Computed values

Ca5O4Se [C2/m] by SevenNet-l3i5 (machine-learned potential) => shear modulus (Hill average) 39.78 GPa, Young's modulus (Hill average) 96.76 GPa, Poisson's ratio (Hill average) 0.216, longitudinal speed of sound in a polycrystal 5.776 km/s, transverse speed of sound in a polycrystal 3.476 km/s, elastic Debye temperature 442.4 K
Na2SrO2 (sodium strontium oxide) [P-3m1] by BLYP => shear modulus (Hill average) 40.72 GPa, Young's modulus (Hill average) 99.60 GPa, elastic constant C11 120.3 GPa, elastic constant C12 36.36 GPa, elastic constant C13 35.21 GPa
Ag-In-Bi compound Ag4InBi [F-43m] by SevenNet-l3i5 (machine-learned potential) => shear modulus (Hill average) 11.05 GPa, Young's modulus (Hill average) 31.29 GPa, elastic constant C11 70.43 GPa, elastic constant C12 57.19 GPa, elastic constant C44 15.58 GPa, Poisson's ratio (Hill average) 0.415
AuBiS (gold bismuth sulfide) [P1] by PET-OMat-S (machine-learned potential) => shear modulus (Hill average) 8.36 GPa, Young's modulus (Hill average) 22.63 GPa, Poisson's ratio (Hill average) 0.353, longitudinal speed of sound in a polycrystal 2.079 km/s, transverse speed of sound in a polycrystal 0.991 km/s, elastic Debye temperature 108.7 K
PtNi2Ge4 [R-3m] by PET-OMat-S (machine-learned potential) => shear modulus (Hill average) 49.27 GPa, Young's modulus (Hill average) 130.6 GPa, elastic constant C11 176.3 GPa, elastic constant C12 114.5 GPa, elastic constant C13 70.71 GPa, elastic constant C33 255.9 GPa
cubic BaZrO3 by SevenNet-l3i5 (machine-learned potential) => shear modulus (Hill average) 88.45 GPa, Young's modulus (Hill average) 221.4 GPa, elastic constant C11 289.5 GPa, elastic constant C12 78.37 GPa, elastic constant C44 78.56 GPa, Poisson's ratio (Hill average) 0.252 [experiment: shear modulus = 103 GPa (cubic perovskite), Young's modulus = 243 GPa, Poisson's ratio = 0.237 (polycrystal, 96% dense, 298 K)]
Ta4InC2As [P-6m2] by PET-OMat-S (machine-learned potential) => shear modulus (Hill average) 109.7 GPa, Young's modulus (Hill average) 273.7 GPa, elastic constant C11 298.3 GPa, elastic constant C12 84.99 GPa, elastic constant C13 135.3 GPa, elastic constant C33 328.9 GPa
CdPtF6 (cadmium platinum fluoride) [P-31c] by PBEsol => shear modulus (Hill average) 15.35 GPa, Young's modulus (Hill average) 39.58 GPa, elastic constant C11 41.08 GPa, elastic constant C12 19.04 GPa, elastic constant C13 28.01 GPa
YInOS2 [P4/nmm] by PBEsol => shear modulus (Hill average) 38.92 GPa, Young's modulus (Hill average) 101.2 GPa, elastic constant C11 150.9 GPa, elastic constant C12 55.42 GPa, elastic constant C13 51.56 GPa
PbSnSTe [P4/mmm] by PET-MAD-S 1.6 (machine-learned potential) => shear modulus (Hill average) 22.84 GPa, Young's modulus (Hill average) 58.84 GPa, elastic constant C11 79.93 GPa, elastic constant C12 51.65 GPa, elastic constant C13 10.69 GPa, elastic constant C33 110.5 GPa
C [Fd-3m] by PBEsol => shear modulus (Hill average) 527.5 GPa, Young's modulus (Hill average) 1139 GPa, elastic constant C11 1071 GPa, elastic constant C12 141.2 GPa, elastic constant C44 573.9 GPa [experiment: shear modulus = 535.7 GPa (diamond, isotropic polycrystal average), Young's modulus = 1140 GPa (diamond, approximate), C11 = 1076 GPa (diamond, 300 K), C12 = 125 GPa (diamond, single crystal, 298 K, adiabatic), C44 = 576 GPa (diamond, 300 K)]
CaCoNiSi2 (calcium cobalt nickel silicide) [I-4m2] by r²SCAN => shear modulus (Hill average) 68.67 GPa, Young's modulus (Hill average) 172.0 GPa, elastic constant C11 207.1 GPa, elastic constant C12 53.10 GPa, elastic constant C13 84.62 GPa, elastic constant C33 181.4 GPa
LaCoNb2O7Cl [P4/mmm] by PET-OMat-S (machine-learned potential) => shear modulus (Hill average) 47.92 GPa, Young's modulus (Hill average) 128.6 GPa, elastic constant C11 235.3 GPa, elastic constant C12 35.44 GPa, elastic constant C13 110.6 GPa, elastic constant C33 263.8 GPa
Ba-Zn-In compound BaZnIn [P-6m2] by PET-OMAD-S (machine-learned potential) => shear modulus (Hill average) 15.24 GPa, Young's modulus (Hill average) 39.03 GPa, energy relative to the C2/m structure 39.61 meV/atom, Poisson's ratio (Hill average) 0.280, longitudinal speed of sound in a polycrystal 2.913 km/s, transverse speed of sound in a polycrystal 1.609 km/s
Fe2MnB2 (iron manganese boride) [P4/mbm] by SevenNet-0 (machine-learned potential) (remark: doubtful: it relaxed to a cell whose proportions differ from the given one's by over 8%) => shear modulus (Hill average) 105.2 GPa, Young's modulus (Hill average) 275.6 GPa, elastic constant C11 352.0 GPa, elastic constant C12 187.2 GPa, elastic constant C13 187.4 GPa, elastic constant C33 339.7 GPa
CoAu2In [Pmmm] by SevenNet-0 (machine-learned potential) => shear modulus (Hill average) 8.80 GPa, Young's modulus (Hill average) 25.74 GPa, highest zone-centre vibration of the computed cell 150.2 cm⁻¹, Poisson's ratio (Hill average) 0.463, longitudinal speed of sound in a polycrystal 3.024 km/s, transverse speed of sound in a polycrystal 0.798 km/s